Computed values

crystal  space group  system  observed  functional  result
zinc-blende mercury selenide  F-43m  -  volume = 27.98 Å³/atom (diffraction)  r2SCAN+rVV10  V/N 29 Å³ per atom
NiAs-type beryllium sulfide  -  -  -  an optimally tuned hybrid (PBE-based)  calculated band gap indirectness (E_dir − E_g) from the optimally tuned hybrid 2.18 eV; tuned fraction of short-range exact exchange 26.3 %; quadratic spread of the Wannier function used to tune the functional 2.35 Å²
La3Ni2B2N3  I4/mmm  -  -  r2SCAN, with independent particles  extinction coefficient κ of the film at a wavelength of 248 nm 1.23; film n at 248 nm 2.30
LaCu2BS4  P3121  temperature: 300  -  r2SCAN  largest principal value of the r2SCAN BTE lattice thermal conductivity tensor at 300 K 3.72 W m⁻¹ K⁻¹; lattice contribution to the thermal conductivity at 300 K (directional average, single isotope per element, r2SCAN + BTE) 3.59 W m⁻¹ K⁻¹; 4-phonon to total scattering rate ratio for heat-carrying modes (phonon BTE, r2SCAN, 300 K) 5.2 %; κ-weighted median phonon MFP (r2SCAN, BTE, 300 K) 86.1 nm; lattice thermal conductivity along the a axis at 300 K from the Boltzmann transport equation with r2SCAN 3.72 W m⁻¹ K⁻¹; b-axis lattice thermal conductivity at 300 K from the Boltzmann transport equation with r2SCAN 3.72 W m⁻¹ K⁻¹